Compound & Space group & System & measured & Theory & Result \\
\hline
Cs6Zn2O5 & Cm & - & - & r2SCAN & net magnetic moment μ 0.0 μB per atom \\
Li₂PbZnO₄ (lithium lead zinc oxide) & I4̄, tetragonal & (110) facet & - & r2SCAN+rVV10 & surface energy 1.4 J/m2 \\
CaDyNi₄ intermetallic & F4̄3m, cubic & - & - & r2SCAN & volume per atom 15 Å3/atom \\
WO₃ (tungsten oxide) & Pnma, orthorhombic & - & WO3 (P21/c): volume 13.24 Å³/atom (diffraction) & r2SCAN+rVV10 & volume per atom 12 Å3/atom \\
WS₂ doped to 10^19 cm⁻³ with niobium and grown at 900 °C with the anion chemical potential a fraction 0 of the way from the anion-poor to the anion-rich limit & - & - & - & VASP (PBEsol) & log₁₀ of the hole density in cm⁻³ 18.40; solute supersaturation Δμ -0.615 eV \\
Ir₄In₃GaB₂ (iridium indium gallium boride) & C2, monoclinic & - & - & r2SCAN & formation energy -0.3 eV per atom \\
Hf₂ScAs₃Se₆ & P3̄1m, trigonal & - & - & r2SCAN & formation energy -1.2 eV per atom \\
Pt₂SnSb (platinum tin antimonide) & P6̄m2, hexagonal & (101̄0) facet & - & learned potential, on a structure that it relaxed and DFT didn't & MLIP adsorption energy E_ads of C at the MLIP-relaxed geometry 4.29 eV; E_ads(CH₃) from MLIP relaxation 0.51 eV; adsorption energy difference E_ads(C) − E_ads(CH₃) from MLIP relaxations 3.77 eV \\
SrOsO₅ (strontium osmium oxide) & P2₁2₁2₁, orthorhombic & - & - & r2SCAN+rVV10 & net magnetic moment μ 0.0 μB per atom \\
HfO2: monoclinic HfO2 with 1 Al and 1 H added, and 1 Hf and 2 O removed, structure feac23 & - & - & - & our DFT code (PBEsol) & E_rel (start = 0) -0.05 eV \\
LiBa₂P (lithium barium phosphide) & P6₃/mmc, hexagonal & - & - & BEEF-vdW & maximum local moment m_max 0.06 Bohr magnetons; saturation magnetisation μ_0M_s 0.04 T; abs(P(EF)) 40 % \\
Rb2MgSiTe4 & I-42m & - & - & HSE06 & calculated smallest direct gap 2.24 eV \\